First-principles data

Fe1 O4 Sb1 in Cmmm; r2SCAN; formation energy from the elements -1.60 eV/atom
Ag1 As1 Rb2 S4 in P-1; r2SCAN+rVV10; calculated density 3.65 g cm⁻³; energy above the convex hull of competing phases 0 meV atom⁻¹; cohesive energy E_c 3.29 eV/atom
H1 S2 Sc1 in Cmc2_1; r2SCAN+rVV10; calculated density 2.32 g cm⁻³; energy above the convex hull of competing phases 30 meV atom⁻¹; cohesive energy E_c 4.59 eV/atom
Ba2TiVO6 in I4mm; r2SCAN; formation energy from the elements -3.17 eV/atom
O2 U1 in Fm-3m; r2SCAN+U; calculated density 10.86 g cm⁻³; vs observed: density 10.97 g/cm³ (fluorite, theoretical density)
Ir1 S1 Si1 in Pc; r2SCAN+rVV10; formation energy from the elements -0.69 eV/atom
ScSeI in P4/nmm; r2SCAN+rVV10; V/N 29.3 Å³/atom
Ba1 Cu1 F1 Te1 in P4/nmm; r2SCANh; calculated direct band gap 1.89 eV; calculated density 6.27 g cm⁻³; energy above the convex hull of competing phases -30 meV atom⁻¹; vs observed: band gap 2.3 eV (298 K, bulk sample)
cubic perovskite KZnF3; PBE; formation energy from the elements -2.54 eV/atom
O6 Re1 Sr2 Tc1 in I4/m; r2SCAN; V/N 12.4 Å³/atom
C1 Os3 Ta1 in Pm-3m; r2SCAN; calculated density 19.00 g cm⁻³; energy above the convex hull of competing phases 455 meV atom⁻¹; cohesive energy E_c 7.81 eV/atom; density of states at the Fermi level 0.53 per eV per atom
Ag1 Ba2 O6 Ta1 in I4/mmm; r2SCAN; V/N 14.3 Å³/atom
Os3Al4Ge2 in P4/mmm; r2SCAN; formation energy from the elements -0.32 eV/atom
Hf1 O4 Sn1 in Pnc2; r2SCANh; formation energy from the elements -2.81 eV/atom
PtI2 in C2/m; r2SCAN+rVV10; V/N 33.6 Å³/atom
CsLiGeF6 in Imma; r2SCAN; net spin moment 0.00 μB per atom
Al1 Cs2 F6 Li1 in Fm-3m; PBE0; calculated bandgap energy 9.95 eV
NbNBr in Pmmn; r2SCAN+rVV10; exfoliation energy 16.2 meV/Å^2
Cu1 Hg1 I1 Se1 in P3m1; r2SCAN+rVV10; net spin moment 0.00 μB per atom
SrPbP2Se6 in P-1; r2SCAN+rVV10; calculated direct band gap 2.27 eV
Li2WO4-IV; PBE; V/N 10.7 Å³/atom; vs observed: volume 10.36 Å³/atom (diffraction)
Cu3 F12 K2 Si1 in Pn-3m; r2SCAN+rVV10; net spin moment 0.00 μB per atom
Co1 In1 Si1 Sr6 in Immm; r2SCAN; V/N 36.7 Å³/atom
K1 Li2 P1 in Fm-3m; HSE06; calculated bandgap energy 2.80 eV